Calculated properties

defect chalcopyrite mercury gallium telluride / PBE+D3(BJ) / volume per atom: 31 Å3/atom
NbSe2 (space group R-3m) / PBE+D3(BJ) / volume per atom: 21 Å3/atom [measured: NbSe2 (P-6m2): volume 21.56 Å³/atom (diffraction)]
YScAlInN4 (space group Cm), +1.2% uniaxial strain along [001] / r2SCAN / volume per atom: 12 Å3/atom
dicesium telluride (space group P6_3/mmc) / PBE+D3 / volume per atom: 50 Å3/atom